Computed values

Compound & Space group & System & lab value & Theory & Remark & Result \\
\hline
MgZn2O3 & Pmm2 & N substituting for O (site 4 of 4), 1 in 24 & - & DFT-PBE & - & substitutional energy 5.24 eV \\
PbSi2Ge3 & Cm, #8 & - & - & DFT-PBE & - & E_form 0.18 eV/atom \\
W3Ge2Si4(100) surface & C2/m, #12 & t_film = 17.8 Å & - & DFT (LDA) & - & work function 4.88 eV \\
wurtzite MgS & P63mc & (10-10) surface, 13.9 Å film & - & DFT-PBEsol & - & ionization potential 6.41 eV \\
wurtzite aluminium arsenide(10-10) surface & - & t_film = 10.4 Å & AlAs (F-43m): electron affinity 3.5 eV (300 K) & DFT-PBEsol & - & electron affinity 3.90 eV \\
NbTa2C3 & I4/mmm, #139 & - & - & DFT-PBEsol & - & DOS within ~0.2 eV of E_F 0.281 states/eV per atom \\
L11 PtPd & R-3m & Pb substituting for Pt, 1 in 16 & - & DFT-PBE & - & cell length a 2.807 angstrom; unit-cell parameter c 13.75 angstrom; ⟨d_NN⟩ (dopant site, 12-fold coordination) 2.845 angstrom; relative change in mean atomic volume 1.564 % \\
AlH3 & Pnnm & (010) surface, 7.4 Å film & - & DFT-r2SCAN & doubtful: it includes the strain energy of another functional's geometry & surface energy γ 0.35 J/m^2 \\
YNbO4 (yttrium orthoniobate) & P2/c, #13 & neutral vacancy on the oxygen sublattice (3-fold site), supercell of 24 atoms & undoped YNbO4 (C2/c): optical gap 4.3 eV (luminescence excitation spectrum) & HSE03 & - & calculated widest gap in the density of states around E_F 3.249 eV; calculated energy gap between occupied and unoccupied states 1.300 eV \\
CaGa2GeTe & P63mc & neutral Ga-on-Te antisite, 30-atom cell, from the pure elements & - & DFT-PBE & - & ΔE_f 1.58 eV \\
ferroelectric lithium metaniobate & R3c, #161 & - & volume 10.62 Å³/atom (300 K, diffraction) & PET-OMAD-S (machine-learned potential) & - & volume 10.5 Å^3/atom \\
β-Y2Si2O7 & C2/m & neutral Si vacancy, 33-atom cell, from the pure elements & - & DFT-PBEsol & - & ΔE_f 14.32 eV \\